- SnBi6Sb2Se [R3m]: r2SCAN+rVV10 shear modulus 20 GPa, Young's modulus 50 GPa
- AlGa4InRu2 [Pnnm, orthorhombic]: DFT-r2SCAN shear modulus 67 GPa, Young's modulus 168 GPa
- WV4Ta2Ti3O20 [Cmmm, orthorhombic]: r2SCAN+U shear modulus 106 GPa, Young's modulus 275 GPa
- MgAl2O4 (magnesium aluminate) [Imma, orthorhombic]: DFT-r2SCAN shear modulus 131 GPa, Young's modulus 325 GPa [measured: MgAl2O4 (Fd-3m): shear modulus = 106 GPa (294 K, impulse excitation of vibration); MgAl2O4 (spinel, Fd-3m): Young's modulus = 238 GPa (ceramic, 5% porosity)]
- GeSiO4 [Cmmm, orthorhombic]: DFT-r2SCAN shear modulus 183 GPa, Young's modulus 452 GPa
- ScGaTi2NbSbO12 [Cm]: DFT-r2SCAN shear modulus 100 GPa, Young's modulus 257 GPa
- Zr2MgTe3 [R-3m, rhombohedral]: DFT-r2SCAN shear modulus 48 GPa, Young's modulus 119 GPa
- Sr3SnS4 [R3m]: r2SCAN+rVV10 shear modulus 26 GPa, Young's modulus 65 GPa
- In4Zn12MgLi12Ge16 [I-43m, cubic]: DFT-PBEsol shear modulus 19 GPa, Young's modulus 52 GPa
- YSr3O4 [C2/m, monoclinic]: r2SCAN+rVV10 shear modulus 71 GPa, Young's modulus 175 GPa
- VF2 (vanadium(II) fluoride) [Pbca, orthorhombic]: DFT-r2SCAN shear modulus 36 GPa, Young's modulus 97 GPa
- GaSi2Se [P-3m1, trigonal]: r2SCAN+rVV10 shear modulus 30 GPa, Young's modulus 74 GPa